Q: What does rVV10 give for monoclinic SnGe3SeTe3 [No. 6] (-1.5% biaxial strain in the (001) plane)?
A: The lowest optical phonon frequency at Γ (imaginary shown as negative) is 16.97 1/cm.

Q: What does HSEsol give for BaCu2Al [R-3m] (+2.25% uniaxial strain along [0001])?
A: The lowest optical phonon frequency at Γ (imaginary shown as negative) is 50.26 1/cm.

Task: estimate the DFT (PBEsol) result for kesterite Cu2ZnSnSe4 [I-4] (-1% uniaxial strain along [001]).
Answer: lowest optical phonon frequency at Γ (imaginary shown as negative) 58.06 1/cm, average lattice thermal conductivity at 300 K 7.427 W/m-K, 300 K lattice thermal conductivity (LTC) transverse to the c axis 7.494 W/m-K, lattice contribution to the c-axis thermal conductivity at 300 K 7.293 W/m-K and orientation-averaged phonon thermal conductivity at 300 K for isotopically pure material 7.529 W/m-K
As measured, Cu2ZnSnSe4 (I-4) has a thermal conductivity of 3.75 W/(m K) (at slightly above 300 K, on a pressed powder). As measured, unstrained Cu2ZnSnSe4 (I-4) has a thermal conductivity of 3.3 W/(m K) (300 K).

Q: What does DFT (PBEsol) give for cubic V2MoIr [No. 225]?
A: The lowest optical phonon frequency at Γ (imaginary shown as negative) is 147.0 1/cm, the electron-phonon coupling constant λ is 0.910 and the mean free path of electrons at 300 K is 2.050 nm.

Q: What does DFT (PBEsol) give for rhombohedral Lu2SnSe [No. 166]?
A: The lowest optical phonon frequency at Γ (imaginary shown as negative) is 84.81 1/cm, the phonon-limited basal-plane resistivity at 300 K is 46.66 micro-ohm cm, the phonon-limited resistivity along the c axis at 300 K is 74.57 micro-ohm cm, the electron-phonon coupling constant λ is 0.407 and the mean free path of electrons at 300 K is 5.537 nm.

Q: What does MACE-MPA-0 (machine-learned potential) give for KRhSe2 [R-3m]?
A: The lowest optical phonon frequency at Γ (imaginary shown as negative) is 96.79 1/cm.

Task: estimate the r2SCAN meta-GGA result for tetragonal Ti3ReNi2 [No. 123] (+3% uniaxial strain along [100], other dimensions held).
Answer: lowest optical phonon frequency at Γ (imaginary shown as negative) 94.16 1/cm

Q: What does r2SCAN meta-GGA give for rhombohedral Ga4BP4Sb [No. 160] (at 3 GPa)?
A: The lowest optical phonon frequency at Γ (imaginary shown as negative) is 40.71 1/cm.

Task: estimate the DFT (PBEsol) result for rock-salt BaO [Fm-3m] (+2.4% uniaxial strain along [001]).
Answer: lowest optical phonon frequency at Γ (imaginary shown as negative) -81.75 1/cm

Task: estimate the DFT (PBEsol) result for wurtzite MgTe [No. 186] (+4.5% shear strain between [11-20] and [1-100]).
Answer: lowest optical phonon frequency at Γ (imaginary shown as negative) 35.34 1/cm, mean electronic dielectric constant ε∞ 5.610 and directionally averaged long-wavelength refractive index 2.369

Task: estimate the r2SCAN meta-GGA result for HfZrMo2Si2 [I4mm].
Answer: lowest optical phonon frequency at Γ (imaginary shown as negative) 116.3 1/cm

Q: What does r2SCAN meta-GGA give for alpha′-Ag3In [Pm-3m] (+1% uniaxial strain along [111], other dimensions held)?
A: The lowest optical phonon frequency at Γ (imaginary shown as negative) is 86.12 1/cm.

Q: What does r2SCAN meta-GGA give for cubic ScCuZnAl [No. 216]?
A: The lowest optical phonon frequency at Γ (imaginary shown as negative) is 130.7 1/cm, the electron-phonon coupling constant λ is 0.272 and the mean free path of electrons at 300 K is 12.38 nm.

Q: What does DFT (PBEsol) give for Ca2Cu2Ge2C [C2/m]?
A: The lowest optical phonon frequency at Γ (imaginary shown as negative) is 82.66 1/cm.

Task: estimate the HSE06 hybrid DFT result for rutile VO2 (+1.5% biaxial strain in the (110) plane) (remark: doubtful: the result may have an error that comes from the set-up or the analysis).
Answer: lowest optical phonon frequency at Γ (imaginary shown as negative) -249.1 1/cm

Q: What does DFT (PBEsol) give for trigonal CuYSe2 [No. 156]?
A: The lowest optical phonon frequency at Γ (imaginary shown as negative) is 40.08 1/cm.